With r2SCAN+rVV10, we obtain for O4 S1 Sn1 in P2_1/m a magnetic moment of 0.00 μB/atom. With r2SCAN+rVV10, we obtain for Na2 O3 Sn1 in C2/m a density of 4.97 g/cm³, an energy above competing phases of -118 meV/atom and a cohesive energy of 4.36 eV/atom. Calculations on Cl2 La2 Si1 in R-3m with r2SCAN+D4 yield a volume of 31.1 Å³/atom. With HSE06, we obtain for Ag3 As1 O4 in P-43n a calculated band gap of 1.25 eV. Measurements on it find a band gap of 1.6 eV (powder). With PBEsol, with HSE06's band energies, we obtain for Pb2TeI2 in R-3m (carriers: electrons) an electron mobility from full matrix elements, along the best axis of 270 cm²/(V s), an electron mobility in the basal plane of 270 cm²/(V s), an electron mobility along c, where the crystal is tetragonal, trigonal or hexagonal of 100 cm²/(V s), a weighted electron mobility, the mobility times the density-of-states mass to the power 3/2 of 32 cm²/(V s), a momentum relaxation time of electrons of 23 fs and a size of the Seebeck coefficient with 10¹⁸ electrons per cm³, by that model of 320 μV/K. Calculations on Ge1 K4 Si2 Te6 in C2 with r2SCAN yield an electronic permittivity by r2SCAN of 6.46. With r2SCAN, of the electrons alone, we obtain for S3 Sn1 Tl2 in C2/m a birefringence of 0.105 and a refractive index of 2.756. Calculations on TlGe3TeI5 in P3m1 with optB86b-vdW yield a volume of 34.8 Å³/atom. With HSE06, we obtain for Br2 Cs1 F1 in P4mm a calculated least direct gap of 3.16 eV. Calculations on Ac1 Au2 Si2 in I4/mmm with r2SCAN yield a density of 10.70 g/cm³, an energy above competing phases of 79 meV/atom, a cohesive energy of 4.50 eV/atom and a states at Fermi level of 0.33 per eV per atom. Calculations on Os1 Ti2 in P-3m1 with r2SCAN yield a spin polarisation of the current, negative for the minority spin of 0.0 %. With r2SCAN+rVV10, for the best-conducting or the mean polarisation, we obtain for Os2 Si2 Y1 in I4/mmm (remark: above a zero of ε1 at 2.36 eV that is too damped to count) an energy of the lowest plasmon for the best-conducting or the mean polarisation of 20.81 eV.